Simulation summary

Ca2 Cu3 Ga4 Ni1 (space group P-4m2) / r²SCAN / volume: 17.1 Å³ per atom
beta-Cu3Fe4V6O24 / r2SCAN+U / volume: 12.4 Å³ per atom [observed: volume = 12.48 Å³/atom (diffraction)]
C1 Sn1 Th3 (space group Cmcm) / r²SCAN / volume: 26.3 Å³ per atom
α-(UO2)2(C2O4)(OH)2·2H2O / r2SCAN+rVV10 / volume: 11.4 Å³ per atom [observed: volume = 11.76 Å³/atom (diffraction)]
Ir1 Te6 V2 (space group C2/m) / r²SCAN / volume: 24.9 Å³ per atom
Fe1 La2 O5 (space group Pnma) / r2SCAN+U / volume: 15.2 Å³ per atom
Ca1 La2 Se4 (space group I-42d) / r2SCAN+rVV10 / volume: 26.1 Å³ per atom
La2MgTcO6 (space group C2/m) / r²SCAN / volume: 12.5 Å³ per atom
Br2 F4 Ir1 K2 (space group C2/m) / r²SCAN / volume: 22.3 Å³ per atom
ordered VTe0.5Se1.5 (space group Pm) / r2SCAN+rVV10 / volume: 21.8 Å³ per atom
Sc2Cr2Ge2C (space group C2/m) / r²SCAN / volume: 15.3 Å³ per atom
CrCo2Ir (space group Amm2) / r²SCAN / volume: 12.3 Å³ per atom
Hf3 Ni2 Ru1 (space group P4/mmm) / r²SCAN / volume: 16.2 Å³ per atom
Ba2Pd6GeAs (space group R-3m) / r²SCAN / volume: 21.8 Å³ per atom
Ba1 Li1 Np1 Te3 (space group Cmcm) / r2SCAN+rVV10 / volume: 33.3 Å³ per atom
CsK2NbO4 (space group I-42m) / r²SCAN / volume: 21.5 Å³ per atom
Ag5 Ba1 Mg7 (space group Imm2) / r²SCAN / volume: 21.7 Å³ per atom
Al2 Cu5 Sc1 (space group P4/mmm) / r²SCAN / volume: 13.5 Å³ per atom
Ag1 Al2 Ga2 Mg2 (space group C2/m) / r²SCAN / volume: 19.2 Å³ per atom
BaMgNiGa2 (space group P4/mmm) / r²SCAN / volume: 21.9 Å³ per atom
Al1 Ru4 Zr3 (space group R-3m) / r²SCAN / volume: 16.3 Å³ per atom
Ba2Ir3SbO12 (space group C2) / r²SCAN / volume: 14.2 Å³ per atom
Ga2 Mg3 Rh1 Y3 (space group P-62m) / r²SCAN / volume: 22.0 Å³ per atom
Ca3Mn2CmO8 (space group P4mm) / r2SCAN+U / volume: 12.1 Å³ per atom